First-principles data

Crystal & Symmetry & Method & R2SCAN gap without the coupling [eV] & lab value \\
\hline
AgZrO(PO$_4$) & C2/c & r2SCAN meta-GGA & 3.45 & - \\
CuIn5S8 & F-43m & r2SCAN meta-GGA & 0.38 & CuIn5S8 (alloy, Fd-3m): band gap 1.5 eV (optical gap) \\
CsKNa$_2$Se$_2$ & P4mm & r2SCAN meta-GGA & 2.58 & - \\
KAgTeBr6 & P312 & r2SCAN meta-GGA & 2.08 & - \\
C$_3$H$_{10}$Br$_3$HgN & P2$_1$/c & r2SCAN meta-GGA & 3.05 & - \\
K$_2$CaP$_4$O$_{12}$ & I$\bar{4}$ & r2SCAN meta-GGA & 6.61 & - \\
BaCl$_2$·2H$_2$O & P2$_1$/c & r2SCAN meta-GGA & 6.10 & - \\
Fr$_2$AgScBr$_6$ & Fm$\bar{3}$m & r2SCAN meta-GGA & 3.20 & - \\
AsPSe$_4$ & C2/c & r2SCAN meta-GGA & 1.03 & - \\
Rb$_2$TlScBr$_6$ & R$\bar{3}$ & r2SCAN meta-GGA & 3.23 & - \\
Tl2SrZrSe4 & P2/m & r2SCAN meta-GGA & 0.25 & - \\
TeSe & P2$_1$2$_1$2$_1$ & r2SCAN meta-GGA & 0.90 & Se0.5Te0.5 (alloy, P3121): optical gap 0.75 eV (approximate, nominal composition, optical absorption) \\
CsRbAuAs & P2$_1$/m & r2SCAN meta-GGA & 1.03 & - \\
LiBiSnTe3 & P3m1 & r2SCAN meta-GGA & 0.69 & - \\
BaSiO$_3$ & P2$_1$/c & r2SCAN meta-GGA & 5.49 & - \\
SrCaOTe & P4/nmm & r2SCAN meta-GGA & 2.22 & - \\
BaCaGaF$_7$ & P2/c & r2SCAN meta-GGA & 7.12 & - \\
La$_3$B$_2$N$_5$ & P2$_1$/c & r2SCAN meta-GGA & 1.44 & - \\
C$_{18}$H$_{16}$N$_2$O$_2$S$_2$ & P$\bar{1}$ & r2SCAN meta-GGA & 2.99 & - \\
AgTiPS$_5$ & P$\bar{1}$ & r2SCAN meta-GGA & 0.92 & - \\
RbBF$_4$ & Pnma & r2SCAN meta-GGA & 8.95 & - \\
Cs$_6$ZnF$_8$ & R$\bar{3}$ & r2SCAN meta-GGA & 5.67 & - \\
Ca$_2$Sn$_2$Se$_5$ & Cmc2$_1$ & r2SCAN meta-GGA & 0.14 & - \\
ordered Mg$_{0.5}$Hg$_{0.5}$Te & P$\bar{4}$m2 & r2SCAN meta-GGA & 1.05 & - \\